DFT results

orthorhombic intermetallic Co₃Ni₃Cu₂ (space group Pmm2), (100) in-plane biaxial strain of +2%, no out-of-plane cell relaxation; PBEsol; mean distance to the closest neighbouring atom 2.437 Å; smallest first-neighbour distance of copper 2.437 Å; maximum distance from Cu to its first-shell neighbors 2.569 Å
VNbO4 (space group Cmmm); SCAN; net magnetic moment μ 0.32 μ_B/atom
monoclinic Ti₂HfO₅ (titanium hafnium oxide) (space group Cm), (001) biaxial strain, ε = -2.4%; PBEsol; calculated energy band gap 0.00 eV
tetragonal Sr₂FePtO₆ (strontium iron platinum oxide) (space group P4/mmm); PW91; average DOS within approximately ±0.2 eV of the Fermi level 0.450 states/eV per atom; spin polarization near EF -36.68 %; highest spin moment of any atom 3.336 μ_B
trigonal CdZnSeTe (space group P3m1), (0001) biaxial strain, ε = +0.5%; HSE06; calculated Eg (direct) 0.487 eV
rock-salt PbSe (space group Fm-3m), (001) biaxial strain, ε = -1%; GW (G0W0 from LDA); calculated energy band gap 0.36 eV [experiment: unstrained PbSe (halite, Fm-3m): band gap = 0.27 eV]
spinel CuCo₂Se₄ (space group Fd-3m); SevenNet-l3i5 (machine-learned potential); average volume per atom 18.0 Å3/atom
rhombohedral Mg₂ZrTiO₆ (magnesium zirconium titanium oxide) (space group R3); LDA (remark: doubtful: it includes the strain energy of another functional's geometry); formation energy per atom -3.27 eV atom⁻¹
monoclinic TaWSe₄ (tantalum tungsten selenide) (space group C2/m), +3% uniaxial strain parallel to [001]; PBE+D3(BJ); maximum distance from Ta to its first-shell neighbors 2.612 Å; average Poisson strain -0.483 %
Ti2C (space group Fd-3m), -1.5% biaxial strain in the (001) plane; PBE; average DOS within approximately ±0.4 eV of the Fermi level 0.557 states/eV per atom; strain energy 3.870 meV per atom; average in-plane stress (tensile positive) -3.059 GPa
monoclinic In₂Ga₃AlP₆ (indium gallium aluminum phosphide) (space group Cm); PBEsol; calculated energy band gap 1.12 eV
SrSnPCl (space group R3m); PBEsol; shear modulus (VRH average) 14.50 GPa; Hill-averaged Young's modulus 36.16 GPa; C11 64.40 GPa; C12 17.34 GPa; C13 13.86 GPa
LaTaCl8 (space group P2); PW91 (remark: doubtful: it includes the strain energy of another functional's geometry); formation energy per atom -1.75 eV atom⁻¹
SrSbSe₂Cl, free-standing 2D crystal; PBEsol (remark: doubtful: the gap is so narrow that the bands may be inverted); electron band mass 0.08 mₑ
tetragonal SrBaHf₂O₆ (strontium barium hafnium oxide) (space group P4/mmm); HSE06@PBE; calculated Eg (direct) 5.681 eV
YGaSc2Al2N6 (space group C2); PET-OMat-S+D3(BJ) (machine-learned potential); average volume per atom 10.6 Å3/atom
monoclinic Ga₂AlBAs₄ (space group Pm), +1.5% uniaxial strain parallel to [100]; GFN1-xTB (tight binding); strain energy 1.153 meV per atom; longitudinal stress in uniaxial tension (+) or compression (−) 1.220 GPa
RbSrInP2 (space group P-4m2); PET-MAD-S 1.6 (machine-learned potential); shear modulus (VRH average) 8.78 GPa; Hill-averaged Young's modulus 23.03 GPa; C11 39.86 GPa; C12 21.95 GPa; C13 8.31 GPa; C33 31.46 GPa
Ti2Sn2S5Te3 (space group Pm), +1.2% biaxial strain in the (001) plane; PBE+D3(BJ); a-axis lattice constant 6.568 Å; b-axis length 3.666 Å; c lattice constant 12.00 Å; calculated density 5.036 g/cm^3; mean distance to the closest neighbouring atom 2.564 Å; smallest first-neighbour distance of titanium 2.369 Å
trigonal intermetallic LiAuSn₂ (space group P-3m1), -1.5% uniaxial strain parallel to [0001]; CHGNet 0.3.0 (machine-learned potential); average volume per atom 23.6 Å3/atom
tetragonal In₂WO₆ (indium tungsten oxide) (space group P4₂/mnm); HSE06+D3(BJ)-ATM; calculated Eg (direct) 2.943 eV
tetragonal RuCoNiSi₆ (ruthenium cobalt nickel silicide) (space group I4mm), pressure: 6 GPa; r²SCAN; volumetric change -2.941 %
tetragonal MgMn₂F₈ (magnesium manganese fluoride) (space group I422); PBE+U; calculated gap between occupied and unoccupied bands at the sampled k-points (may overestimate the band gap, reported as 0 below 0.1 eV) 3.09 eV
HfZrNb2O8 (space group P2/m), +0.8% uniaxial strain along [001]; PBE; strain energy 0.222 meV per atom; longitudinal stress in uniaxial tension (+) or compression (−) 1.225 GPa
orthorhombic intermetallic MnFe₂Pt₄Ni₅ (space group Pmm2), (100) biaxial strain, ε = +2%; r²SCAN; average DOS within approximately ±0.4 eV of the Fermi level 0.528 states/eV per atom; spin polarization near EF -39.57 %; highest spin moment of any atom 3.726 μ_B
rock-salt HfN (space group Fm-3m); PET-OMat-S (machine-learned potential) (remark: without LO-TO splitting); ω_max(Γ) 474 1/cm
Yb2SO (space group P4/mmm), +2% biaxial strain in the (001) plane; PBEsol; average volume per atom 18.1 Å3/atom
hexagonal WTaS₄ (tungsten tantalum sulfide) (space group P-6m2); PBEsol; calculated energy band gap 0.00 eV
GaScN2 (space group R-3m); PET-OMAD-S (machine-learned potential); average volume per atom 10.3 Å3/atom
monoclinic Bi₄SeS (space group Pc); rVV10; average DOS within approximately ±0.4 eV of the Fermi level 0.476 states/eV per atom
trigonal HfTi₃Al₂C₂ (hafnium titanium aluminum carbide) (space group P3m1); r2SCAN+rVV10; average DOS within approximately ±0.2 eV of the Fermi level 0.329 states/eV per atom
TiNi (space group P4/nmm), +2% biaxial strain in the (001) plane; LDA; average volume per atom 13.0 Å3/atom [experiment: unstrained TiNi (P21/m): volume = 13.69 Å³/atom (diffraction)]